DFT results

r²SCAN gives a H interstitial defect (H(i)) in rhombohedral Ni15OsIr2Zn2 [R-3m] an E_bind (single H interstitial) of -0.07 eV, a ΔV on adding one H atom of 1.5 Å^3, a total magnetic moment of the cell with one extra H atom relative to the pristine cell of -1.13 Bohr magnetons and a decrease in total magnetic moment on adding one H atom of 1.13 Bohr magnetons.

r²SCAN predicts that InAlCl4 [P212121] has an optical dielectric constant calculated with r2SCAN of 2.91.

r²SCAN gives orthorhombic YIn(CN2)2 [Pbcn] a calculated minimum vertical gap between the valence and conduction bands of 2.72 eV.

r2SCAN, against HSE06's band edges gives a H interstitial defect (H(i)) in β-lithium orthotantalate a donor CTL below the CB minimum of 1.56 eV, a deepest defect transition level, from the nearer of the VBM and CBM of 1.56 eV, an acceptor level above the VBM of 4.65 eV and an E_f(H_i⁺) at the VBM referenced to H2(g) of -2.11 eV.

r²SCAN predicts that orthorhombic SnSeS [Pmn21] has a calculated energy band gap of 1.1 eV. When SnSeS (alloy, P-3m1) is measured, the band gap is 1.59 eV (nanostructure, diffuse reflectance).

r²SCAN gives orthorhombic BeAl2SiN4 [Pna21] a B_0 of 220 GPa.

r²SCAN predicts that NaBe6Sc4Si12O36 [P6/m] (remark: the magnetic order is undecided) has a magnetic moment per atom of 0.0 Bohr magnetons per atom.

r2SCAN+rVV10 predicts that monoclinic Zr4Ti2TaMoSe16 [C2/m] has a volume per atom of 24 Å3/atom.

r²SCAN predicts that orthorhombic Ba12Zn11PdZr2S28 [Fmm2] has an effective hole mass m_h* along the direction of largest mass of 37.82 m₀, a separation ΔE between the top valence band and the next lower band at the hole band edge of 0.10 eV, a minimum energy spacing between the highest and second-highest valence bands near the band edge of 0.07 eV and a splitting between the spin-up and spin-down valence band maxima of 0.00 eV.

GGA-PBEsol predicts that a (041)-oriented surface of orthorhombic ZrGeSi [Cmcm] has an E_vac − E_F of 4.6 eV.

r2SCANh predicts that orthorhombic SrCu2SiSe4 [I222] has a formation energy per atom of -0.9 eV/atom.

r²SCAN gives Zr3Tl2B4 [P-6m2] a formation energy per atom of -0.7 eV/atom.

r2SCAN+U gives Ba2CoMoO6 [Fm-3m] a η_OER of 0.52 V, a Gibbs free energy change for converting adsorbed OH to adsorbed O of 1.66 eV, a free energy of adsorption ΔG_ads of OH of 0.05 eV and an absolute deviation of the OH* → O* reaction free energy from 1.6 eV of 0.06 eV.

r²SCAN gives trigonal AgZnAl [P-3m1] a volume per atom of 16 Å3/atom.

r2SCAN+rVV10 predicts that a (100)-oriented surface of orthorhombic Nb4Pt4In3Ga [Pmm2] has a surface energy per unit area of 1.8 J/m².

r²SCAN predicts that orthorhombic Sn4NbO6 [P21212] has a volume per atom of 21 Å3/atom.